Simulation summary

- Mn₂Pd (P-3m1): DFT (PBEsol) (remark: doubtful) atomic volume 12 Å^3/atom
- AlGa₃N₄ (P3m1), uniaxial [0001] strain of -2.25%: HSE06@PBE computed E_g^dir 3.538 eV [experiment: AlGa3N4 (alloy, P63mc): band gap = 3.95 eV (film, 106 nm, 300 K, spectroscopic ellipsometry)]
- Co₂FeMnNi₄ (Pmm2): DFT (PBEsol) lattice parameter a 3.494 angstrom, unit-cell edge length b 3.502 angstrom, c-axis length 6.980 angstrom, theoretical density 9.011 g/cm^3, mean NN distance 2.452 angstrom, min. Fe–1NN distance 2.429 angstrom
- CoNiSi₄ (R-3m), uniaxial [11-20] strain of -2%: DFT (PBEsol) atomic volume 13 Å^3/atom
- Mo₂SSe₃ (P-3m1), +1.5% biaxial strain parallel to (0001), zero out-of-plane strain: GFN1-xTB (tight binding) (remark: doubtful: it relaxed to a cell whose proportions differ from the given one's by over 8%) m_e* 0.95 mₑ
- CuMgO₆Zn₄ (P3m1), -3% biaxial strain parallel to (0001): DFT (PBE) total magnetic moment per atom 0.0 μB/atom
- C₃Nb₂Ta (Immm), fixed TaNb₂N₃ cell: optB88-vdW D(E) averaged from about 0.2 eV below to about 0.2 eV above E_F 0.321 states/eV per atom
- cubic perovskite lanthanum aluminium oxide, uniaxial [110] strain of -1.5%: PBE+D3 m_e* 0.53 mₑ
- AlIr₂Ti (P4/mmm): RPBE D(E) averaged from about 0.2 eV below to about 0.2 eV above E_F 0.397 states/eV per atom, mean Fermi velocity ⟨v_F⟩ 4.969 10⁵ m/s
- InLaPt₄ (F-43m), +1% biaxial strain parallel to (001), zero out-of-plane strain: DFT (PBEsol) D(E) averaged from about 0.2 eV below to about 0.2 eV above E_F 0.474 states/eV per atom, ΔE vs. the undeformed cell 4.236 meV/atom, mean in-plane stress (negative in compression) 3.561 GPa
- Er₂Ni₂Sn (P4/mbm): DFT (PBE) lattice parameter a 7.311 angstrom, c-axis length 3.617 angstrom [experiment: a = 7.272 Å (X-ray diffraction)]
- Mn₆N₂PdRu (P4/mmm), +1.5% biaxial strain parallel to (001), zero out-of-plane strain: DFT (PBEsol) (remark: doubtful) D(E) averaged from about 0.2 eV below to about 0.2 eV above E_F 0.798 states/eV per atom, spin polarization near the Fermi level 13.69 %, highest spin magnetic moment among all atomic sites 3.290 μ_B
- MoS₄Sn (P-6m2), -2% biaxial strain parallel to (0001): DFT-LDA (remark: without LO-TO splitting) highest optical phonon frequency at Γ 447 cm⁻¹
- LiNbO3-type magnesium titanium trioxide: SCAN (remark: doubtful: it includes the strain energy of another functional's geometry) enthalpy of formation -3.3 eV atom⁻¹ [experiment: MgTiO3 (R-3): formation enthalpy = -1572.6 kJ/mol (298.15 K, solution calorimetry)]
- MoS₄Ta (Cm), +0.75% biaxial strain parallel to (100): PBE+D3(BJ) D(E) averaged from about 0.2 eV below to about 0.2 eV above E_F 0.439 states/eV per atom, ΔE vs. the undeformed cell 1.528 meV/atom, mean in-plane stress (negative in compression) 1.938 GPa
- rock-salt potassium fluoride, +1.5% [111] uniaxial strain, lateral dimensions fixed: DFT (PBEsol) softest optical mode frequency at q = 0 (negative if unstable) 175.4 cm⁻¹, direction-averaged optical dielectric constant 2.009, directionally averaged long-wavelength refractive index 1.417, linear birefringence (e-ray index minus o-ray index) 0.000 [experiment: unstrained KF (Fm-3m): electronic permittivity = 1.85, refractive index = 1.352 (single crystal, at 589 nm, 298 K)]